Calculated properties

Calculations on Hf2SiGeO8 in C222 with SevenNet-l3i5 (machine-learned potential) yield an arithmetic mean of the Voigt and Reuss shear moduli of 62.47 GPa, an E_VRH of 169.0 GPa, a maximum zone-centre vibrational frequency of the computational cell of 873.1 1/cm, a mixing enthalpy with respect to I-4m2 HfGeO4 and I-4m2 HfSiO4 of 4.298 meV atom⁻¹, a VRH Poisson's ratio of 0.353 and a longitudinal sound speed in the polycrystalline material of 6.390 km s⁻¹. With EAM (force field), we obtain for FeNi2 in I4/mmm, No. 139 an arithmetic mean of the Voigt and Reuss shear moduli of 64.89 GPa, an E_VRH of 170.6 GPa, a C11 of 273.9 GPa, a C12 of 51.75 GPa, a C13 of 136.8 GPa and a C33 of 181.3 GPa. Calculations on Ga2AlAs2Sb in Imm2, No. 44 with PET-OMAD-S (machine-learned potential) yield an arithmetic mean of the Voigt and Reuss shear moduli of 32.98 GPa and an E_VRH of 83.19 GPa. With EAM (force field), we obtain for bcc Fe in Im-3m an arithmetic mean of the Voigt and Reuss shear moduli of 81.78 GPa, an E_VRH of 212.6 GPa, a C11 of 242.0 GPa, a C12 of 144.9 GPa, a C44 of 116.0 GPa and a VRH Poisson's ratio of 0.300. As measured, it has a shear modulus of 81.2 GPa (polycrystal, 10 MHz pulse-echo), a Young's modulus of 211.4 GPa (293 K, soft), a C11 of 237 GPa (α, single crystal), a C12 of 146.5 GPa (bcc, extrapolated to 0 K), a C44 of 116 GPa (α, 298 K) and a Poisson's ratio of 0.28 (α, 293 K). Calculations on MnCo3 in P4/mmm with MEAM (force field) yield an arithmetic mean of the Voigt and Reuss shear moduli of 45.71 GPa, an E_VRH of 126.8 GPa, a C11 of 198.1 GPa, a C12 of 186.6 GPa, a C13 of 177.4 GPa and a C33 of 208.2 GPa. With GFN1-xTB (tight binding), we obtain for Ti7NbC4 in R3m, No. 160 an arithmetic mean of the Voigt and Reuss shear moduli of 89.20 GPa, an E_VRH of 233.0 GPa, a C11 of 316.2 GPa, a C12 of 143.9 GPa, a C13 of 134.9 GPa and a C33 of 342.5 GPa. Calculations on MgHfTiO5 in C2/m with SevenNet-l3i5+D3(BJ) (machine-learned potential) yield an arithmetic mean of the Voigt and Reuss shear moduli of 62.70 GPa, an E_VRH of 165.9 GPa, a VRH Poisson's ratio of 0.323, a longitudinal sound speed in the polycrystalline material of 6.565 km s⁻¹, a speed of sound (shear waves, polycrystal) of 3.359 km s⁻¹ and a Debye temperature from elastic wave velocities of 484.7 K. With GFN1-xTB (tight binding), we obtain for Ga6P2NAs3 in P31m, No. 157 an arithmetic mean of the Voigt and Reuss shear moduli of 35.11 GPa, an E_VRH of 89.31 GPa and a maximum zone-centre vibrational frequency of the computational cell of 361.0 1/cm. Calculations on rhombohedral bismuth selenide in R-3m, No. 166 with DFT (LDA) yield an arithmetic mean of the Voigt and Reuss shear moduli of 29.31 GPa, an E_VRH of 74.07 GPa, a C11 of 101.4 GPa, a C12 of 29.99 GPa, a C13 of 37.56 GPa and a C33 of 64.84 GPa. In experiments on Bi2Se3 (R-3m), the Young's modulus is 70 GPa (film, on c-plane sapphire, approximate, Berkovich nanoindentation). Calculations on Cr6Cu2CN in Fm-3m, No. 225 with DFT-PBEsol yield an arithmetic mean of the Voigt and Reuss shear moduli of 101.1 GPa, an E_VRH of 268.6 GPa, a maximum zone-centre vibrational frequency of the computational cell of 807.0 1/cm, a VRH Poisson's ratio of 0.329, a longitudinal sound speed in the polycrystalline material of 7.378 km s⁻¹ and a speed of sound (shear waves, polycrystal) of 3.727 km s⁻¹. With PET-MAD-S 1.6+D3(BJ) (machine-learned potential), we obtain for Rb4PdPtC4 in C2/m, No. 12 an arithmetic mean of the Voigt and Reuss shear moduli of 16.86 GPa, an E_VRH of 44.33 GPa, a maximum zone-centre vibrational frequency of the computational cell of 1810 1/cm, a VRH Poisson's ratio of 0.315, a longitudinal sound speed in the polycrystalline material of 3.719 km s⁻¹ and a speed of sound (shear waves, polycrystal) of 1.933 km s⁻¹. With r2SCAN+rVV10, we obtain for Cu2InGaSe4 in I-42m, No. 121 an arithmetic mean of the Voigt and Reuss shear moduli of 26.86 GPa, an E_VRH of 71.36 GPa, a mixing enthalpy with respect to P-4m2 CuInSe2 and P-4m2 CuGaSe2 of -2.212 meV atom⁻¹, a VRH Poisson's ratio of 0.329, a longitudinal sound speed in the polycrystalline material of 4.291 km s⁻¹ and a speed of sound (shear waves, polycrystal) of 2.168 km s⁻¹.